Computed values

rhombohedral CdBe3S4 (R3m, rhombohedral) (under 0.5 GPa) was studied in DFT-PBEsol, where its volume equals 16.3 Å³ per atom.

Within PET-OMat-S (machine-learned potential), trigonal CsGaSbH (P3m1, trigonal) (remark: without LO-TO splitting) is found to have a top optical phonon of 1496 cm⁻¹.

trigonal Ba3Au2Zn2As4 (P-3m1, trigonal) (-1.5% strain applied along the [1-100] axis) was studied in r2SCAN+D4, where its energy relative to the unstrained cell equals 1.545 meV/atom and its uniaxial stress, positive in tension equals -1.391 GPa.

trigonal CaIr2O6 (P-31m, trigonal) was studied in PBEsol+SOC (remark: doubtful), where its net moment equals 0.00 μB per atom.

Within DFT-r2SCAN, tetragonal Mg3Cu4Al (P4/mmm, tetragonal) (with the lattice vectors of Mg3Rh4Al) is found to have a density of states within about 0.2 eV of the Fermi level of 0.248 states/eV per atom.

rhombohedral CrZrCN (R3m, rhombohedral) was studied in DFT-r2SCAN (remark: not the ground state; without LO-TO splitting), where its top optical phonon equals 648 cm⁻¹.

Within DFT-PBEsol, cubic RbK2P (Fm-3m, cubic) is found to have a volume of 31.3 Å³ per atom.

rhombohedral barium bismuthate (+3.38% [1-100]/[0001] shear strain) was studied in DFT-r2SCAN (remark: doubtful: the cells may differ in a second way, such as a distortion that only some of them made, so their differences needn't come from the stated change; without LO-TO splitting), where its top optical phonon equals 515 cm⁻¹. Experimentally, unstrained BaBiO3 (breathing-distorted perovskite, C2/m) has a highest zone-centre phonon of 565 cm⁻¹ (Raman scattering).

Within HSE03, trigonal GeSn6C (P3m1, trigonal) ((0001) biaxial strain, ε = +1.2%) is found to have a volume of 29.1 Å³ per atom.

Within DFT-PBEsol, orthorhombic HfRhNiCu (Pmmm, orthorhombic) ((001) biaxial strain, ε = -0.8%) is found to have a lowest optical phonon at the zone centre (negative if imaginary) of 132.9 cm⁻¹.

triclinic Zr3PtS4Se2Te2 (P1, triclinic) was studied in r2SCAN+D3(BJ), where its hole mass (harmonic mean over directions) equals 0.417 m_e, its shear modulus (Hill average) equals 15.89 GPa, its Young's modulus (Hill average) equals 40.51 GPa and its Poisson's ratio (Hill average) equals 0.275.

Within SevenNet-0 (machine-learned potential), trigonal Ni3Ga2Ge (P-3m1, trigonal) is found to have a volume of 12.5 Å³ per atom.

Cd4Zn3S5Te2 (R3m) (+0.5% biaxial strain in the (0001) plane) was studied in DFT-PBEsol, where its energy relative to the unstrained cell equals 0.359 meV/atom and its mean in-plane stress, positive in tension equals 0.462 GPa.

Nb2FePtSn2 (I-42d) (-1.5% biaxial strain in the (100) plane) was studied in r2SCANh, where its volume equals 18.4 Å³ per atom.

monoclinic magnesium chromate (MgCrO4) (P21/c, monoclinic) was studied in DFT-r2SCAN, where its calculated smallest direct gap equals 3.120 eV.

Within MS-B86bl, trigonal TaPd2P2 (P-3m1, trigonal) is found to have a volume of 15.6 Å³ per atom.

pyrochlore Lu2Ti2O7 (Fd-3m) (at 3 GPa) was studied in HSEsol, where its calculated smallest direct gap equals 4.308 eV.

alpha-germanium nitride (-2.4% strain applied along the [11-20] axis) was studied in DFT-r2SCAN, where its lowest optical phonon at the zone centre (negative if imaginary) equals 116.8 cm⁻¹, its mean electronic relative permittivity equals 4.760 and its long-wavelength refractive index (mean over directions) equals 2.182. Experimentally, unstrained Ge3N4 (Fd-3m) has a refractive index of 2.4 (Brillouin scattering combined with laser ultrasonics).

Within r2SCAN+rVV10, rhombohedral PbCdSe2 (R3m, rhombohedral) is found to have a volume of 29.8 Å³ per atom.

orthorhombic InAl2PAs2 (Imm2, orthorhombic) (under 2 GPa) was studied in GFN1-xTB (tight binding), where its volume equals 22.2 Å³ per atom.

cubic Pd2AgZn (Fm-3m, cubic) (under 12 GPa) was studied in DFT-HSE06 (remark: without LO-TO splitting), where its top optical phonon equals 224 cm⁻¹.

Within DFT-PBEsol, cubic Sr2TiAlO6 (Fm-3m, cubic) is found to have a Poisson's ratio (Hill average) of 0.249, a longitudinal speed of sound in a polycrystal of 7.865 km/s, a transverse speed of sound in a polycrystal of 4.550 km/s and an elastic Debye temperature of 669.0 K.

orthorhombic Zn3STe2 (Cmc21, orthorhombic) was studied in PBEsol+D3(BJ), where its mean electron mass equals 0.11 electron masses.

Within PET-MAD-S 1.6 (machine-learned potential), tetragonal NbRe3 (P42/mmc, tetragonal) is found to have an energy of formation of -0.07 eV per atom.

Pb5Se4Te (R-3m) (at 2 GPa) was studied in PET-MAD-S 1.6 (machine-learned potential), where its lowest optical phonon at the zone centre (negative if imaginary) equals 31.44 cm⁻¹.

Within DFT-PBEsol, BaPbBO3Br (P3) (remark: doubtful: the cell and its end members may not have kept one structure) is found to have an energy of mixing from Pb2BO3Br and Ba2BO3Br in the P321 structure of -33.91 meV/atom.

Within PET-OMat-S (machine-learned potential), MgBeZn2S4 (R3m) is found to have a volume of 19.4 Å³ per atom.

triclinic Sn2SSe3 (P-1, triclinic) was studied in rVV10, where its lowest optical phonon at the zone centre (negative if imaginary) equals 51.12 cm⁻¹.

hexagonal RbGaGe (P63/mmc, hexagonal) was studied in r2SCAN0, where its calculated smallest direct gap equals 1.621 eV.

Within DFT (LDA), orthorhombic BaZn2AlGe (Fmm2, orthorhombic) is found to have a volume of 20.6 Å³ per atom.

Within LDA (VWN), epsilon-FeSi-type nickel monosilicide (biaxially strained by -3% in the (001) plane, cell otherwise fixed) is found to have a density of states within about 0.2 eV of the Fermi level of 0.298 states/eV per atom.

KGeO6I (P312) (+2.4% uniaxial strain along [1-100]) was studied in DFT-r2SCAN, where its lattice constant a equals 5.106 Å, its lattice constant c equals 6.018 Å, its density equals 4.162 g/cm³, its mean distance to the nearest neighbour equals 1.988 Å, its shortest distance from Ge to its first shell of neighbours equals 1.896 Å and its longest distance from Ge to its first shell of neighbours equals 1.923 Å.